First-principles data

formula  space group  case  functional  remark  result  experimental value
L12 Au3Pd  Pm-3m  -  DFT (PBE)  doubtful  density of states within about 0.2 eV of the Fermi level 0.347 states/eV per atom  -
CuRuTa2  I4/mmm, #139  -  DFT-LDA  -  density of states within about 0.2 eV of the Fermi level 0.704 states/eV per atom; mean Fermi velocity 4.779 10⁵ m/s  -
MoNTi  P3m1, #156  -  r2SCAN meta-GGA  -  density of states within about 0.2 eV of the Fermi level 0.415 states/eV per atom; mean Fermi velocity 4.967 10⁵ m/s; shear modulus (Hill average) 130.9 GPa; Young's modulus (Hill average) 333.8 GPa; elastic constant C11 457.7 GPa; elastic constant C12 107.7 GPa  -
AuCuPd2  P3m1, #156  -  optB88-vdW  -  density of states within about 0.2 eV of the Fermi level 0.762 states/eV per atom; mean Fermi velocity 4.118 10⁵ m/s  -
CuPt  Pmmn, #59  -  DFT (PBEsol)  -  density of states within about 0.2 eV of the Fermi level 0.814 states/eV per atom; mean Fermi velocity 3.678 10⁵ m/s; Drude plasma energy (mean over directions) 5.551 eV; resistivity times mean free path, ρλ (mean over directions) 8.078 10⁻¹⁶ Ω m²  -
α-Sn  Fd-3m, #227  -  DFT (PBEsol)  -  density of states within about 0.2 eV of the Fermi level 0.070 states/eV per atom; shear modulus (Hill average) 21.72 GPa; Young's modulus (Hill average) 55.55 GPa; elastic constant C11 62.15 GPa; elastic constant C12 31.72 GPa; elastic constant C44 27.57 GPa  C11 69 GPa (semiconducting form), C12 29.3 GPa (gray tin, 300 K), C44 36.2 GPa (semiconducting form); Sn (I41/amd): shear modulus 20.8 GPa, Young's modulus 50 GPa (293 K, annealed)
rocksalt CdSe  -  -  PBE+D3  doubtful  density of states within about 0.2 eV of the Fermi level 0.179 states/eV per atom  -
BNi  Cmcm, #63  -  LDA (VWN)  -  density of states within about 0.2 eV of the Fermi level 0.284 states/eV per atom; mean Fermi velocity 4.546 10⁵ m/s  -
Heusler Ga2LiRh  -  -  revTPSS  -  density of states within about 0.2 eV of the Fermi level 0.360 states/eV per atom; mean Fermi velocity 8.595 10⁵ m/s  -
MoN2Ti  P-6m2, #187  -  DFT-LDA  -  density of states within about 0.2 eV of the Fermi level 0.367 states/eV per atom; mean Fermi velocity 2.095 10⁵ m/s  -
rocksalt AsSc  -  biaxially strained by +2.4% in the (001) plane  r2SCAN meta-GGA  -  density of states within about 0.2 eV of the Fermi level 0.106 states/eV per atom; Drude plasma energy (mean over directions) 2.370 eV; Drude plasma energy (in the basal plane) 2.303 eV; Drude plasma energy (along c) 2.498 eV; resistivity times mean free path, ρλ (mean over directions) 59.37 10⁻¹⁶ Ω m²; resistivity times mean free path, ρλ (in the basal plane) 62.39 10⁻¹⁶ Ω m²  -
NiAs-type PdTe  -  at a pressure of 1 GPa  rev-vdW-DF2  -  density of states within about 0.2 eV of the Fermi level 0.499 states/eV per atom; mean Fermi velocity 5.782 10⁵ m/s  -
fcc Ir  -  +3.6% axial strain along [001] at fixed cross-section  DFT (PBE)  -  density of states within about 0.2 eV of the Fermi level 1.025 states/eV per atom; mean Fermi velocity 7.297 10⁵ m/s; Drude plasma energy (mean over directions) 10.07 eV; Drude plasma energy (in the basal plane) 10.01 eV; Drude plasma energy (along c) 10.18 eV; resistivity times mean free path, ρλ (mean over directions) 3.812 10⁻¹⁶ Ω m²  Ir (Fm-3m): product of resistivity and mean free path 3.8 10⁻¹⁶ Ω m² (film, 295 K, by Fuchs' model, Fuchs-Sondheimer fit of resistivity against thickness)
bcc K  -  -  PBE+D3(BJ)  -  density of states within about 0.2 eV of the Fermi level 0.734 states/eV per atom; mean Fermi velocity 8.373 10⁵ m/s; Drude plasma energy (mean over directions) 4.224 eV; resistivity times mean free path, ρλ (mean over directions) 21.82 10⁻¹⁶ Ω m²  plasma energy 3.9 eV
Cr3Ga  Pm-3n, #223  -  DFT (PBEsol)  -  density of states within about 0.2 eV of the Fermi level 0.678 states/eV per atom; shear modulus (Hill average) 130.9 GPa; Young's modulus (Hill average) 332.5 GPa; elastic constant C11 452.4 GPa; elastic constant C12 134.9 GPa; elastic constant C44 115.1 GPa  -
shandite-type Ni3S2Sn2  -  -  DFT (PBE)  -  density of states within about 0.2 eV of the Fermi level 0.499 states/eV per atom  -